monoclinic Ni3Pt2Fe4Mn in Pm (+1% uniaxial strain parallel to [010]) was studied in MACE-MPA-0 (machine-learned potential), where its V/N equals 12.8 Å^3/atom.
trigonal ordered Hg0.5Cd0.5S in P3m1 was studied in GGA-PBE, where its V/N equals 26.5 Å^3/atom.
Sc4Ir2InAl in Pmmm was studied in PW91, where its V/N equals 19.1 Å^3/atom.
Within PET-OMat-S (machine-learned potential), α-Sn2P2O7 (-1.5% biaxial strain parallel to (001)) is found to have a V/N of 15.8 Å^3/atom. In experiments on unstrained Sn2P2O7 (P-1), the volume is 15.01 Å³/atom (93 K, diffraction).
cubic AlFe6SbN2 in Fm-3m was studied in PET-OMat-S (machine-learned potential), where its V/N equals 10.9 Å^3/atom.
hexagonal ordered Pt2Ge0.5Si0.5 in P-6m2 (pressurized to 6 GPa) was studied in GGA-PBEsol, where its V/N equals 14.5 Å^3/atom.
Within PET-OMat-S (machine-learned potential), Ta2WC3 in P-3m1 is found to have a V/N of 11.0 Å^3/atom.
trigonal ZnSrO2 in P3m1 (pressurized to 0.5 GPa) was studied in PET-OMAD-S (machine-learned potential), where its V/N equals 16.1 Å^3/atom. Experiment gives ZnSrO2 (Pnma) at ambient pressure a volume of 13.90 Å³/atom (diffraction).